Computed values

crystal	symmetry	case	functional	result	measured
Sr2Ce2O5	Cmcm	-	r2SCANh	mean atomic volume 17.0 Å3/atom	-
Al4 Cs1 Cu1 Ge4 S12 Zn1	No. 82	-	r2SCAN+rVV10	net magnetization 0.00 Bohr magnetons per atom	-
C16 K7 Mo1 Na8	No. 6	-	DFT (r2SCAN)	formation energy with respect to competing phases 264 meV/atom	-
C5 O1 Zr6	No. 12	-	DFT (r2SCAN)	incompressibility 228 GPa	-
CaVO2	I41/amd	neutral V vacancy, V-rich	r2SCAN+U	E_form 1.09 eV	-
F24 P8 Pt1 Ru1	No. 35	(001) facet	r2SCAN+rVV10	surface energy per unit area 0.11 J/m²	-
Zn2TaN3	Imm2	-	hybrid DFT (HSE06)	calculated VBM–CBM gap 3.24 eV	Zn2TaN3 (alloy, P63mc): band gap = 2.4 eV (film, UV-Vis absorption)
Ga1 Lu1 O4 Zn1	No. 10	-	DFT (r2SCAN)	net magnetization 0.00 Bohr magnetons per atom	-